crystal, space group, case, theory, remark, highest zone-center phonon [cm-1], experiment
cubic Laves phase HfNi2, -, -, PBE, without LO-TO splitting, 342, -
Hg1 S2 Zn1, #160, -, PET-MAD-S 1.6+D3(BJ) (machine-learned potential), without LO-TO splitting, 329, -
rock-salt NaH, -, "-2.25% (001) biaxial strain, out-of-plane dimension fixed", PBEsol, without LO-TO splitting, 595, "unstrained NaH (Fm-3m): highest zone-centre phonon 500.3 cm⁻¹ (powder, zone-centre TO phonon)"
Mg2 Si1, #225, cell parameters taken from Mg2Ge, PW91, without LO-TO splitting, 261, "unstrained Mg2 Si1 (Fm-3m): highest zone-centre phonon 266.9 cm⁻¹ (300 K, infrared-active TO mode)"
ZrPtSi, F-43m, -1% biaxial strain in the (001) plane, PBE, without LO-TO splitting, 266, -
Ge3 N8 Si3, #146, -, PET-OMat-S (machine-learned potential), without LO-TO splitting, 878, -
Cu1 Ir1, #123, -, LDA, without LO-TO splitting, 274, -
RuTiSi4, R-3m, -, PET-OMat-S (machine-learned potential), without LO-TO splitting, 379, -
B2 RuAl, #221, -, PBEsol, without LO-TO splitting, 322, -
Hf3 N4 Zr1, #221, -, PBEsol, without LO-TO splitting, 538, -
Sb2 Se2 Te1, #160, "+3% (0001) biaxial strain, out-of-plane dimension fixed", PET-MAD-S 1.6+D3(BJ) (machine-learned potential), without LO-TO splitting, 183, -
rock-salt HfC, -, "biaxial ε∥ = -3%, (001) plane", PBEsol, without LO-TO splitting, 535, -
Al2 S1 Se1, -, "2D sheet, strained -2% along both in-plane axes", MACE-MPA-0 (machine-learned potential), without LO-TO splitting, 433, -
Si2 Ta1 Ti1, #25, -, MACE-MPA-0 (machine-learned potential), without LO-TO splitting, 345, -
spinel Si3N4, -, under an applied pressure of 1.5 GPa, PBEsol, without LO-TO splitting, 960, Si3N4 (P63/m) at ambient pressure: highest zone-centre phonon 1047 cm⁻¹ (Raman)
half-Heusler LiZnP, -, "biaxial ε∥ = -2%, (001) plane", PBEsol, without LO-TO splitting, 401, unstrained LiZnP (F-43m): highest zone-centre phonon 363 cm⁻¹ (Raman scattering)
Ag5 Mn1 V1, #8, -, PET-OMat-S (machine-learned potential), not the ground state; without LO-TO splitting, 183, -
Pd1 Ru1, #123, -, SevenNet-l3i5 (machine-learned potential), without LO-TO splitting, 220, -
Na3 S4 Sb1, #217, applied [001]–[110] shear of +6.75%, PBEsol, without LO-TO splitting, 380, -
Cs1 K1 O1, #216, -, PBE, without LO-TO splitting, 143, -
rock-salt TiN, Fm-3m, at 9 GPa, PBE, without LO-TO splitting, 540, -
fluorite-type NiSi2, -, -1.5% strain applied along the [001] axis, GFN1-xTB (tight binding), without LO-TO splitting, 212, -
Ag1 Bi1 In1 Ni2, #156, -, SevenNet-0 (machine-learned potential), without LO-TO splitting, 169, -
Mo1 N2 Ti1, #194, under an applied pressure of 16 GPa, SevenNet-l3i5 (machine-learned potential), without LO-TO splitting, 649, -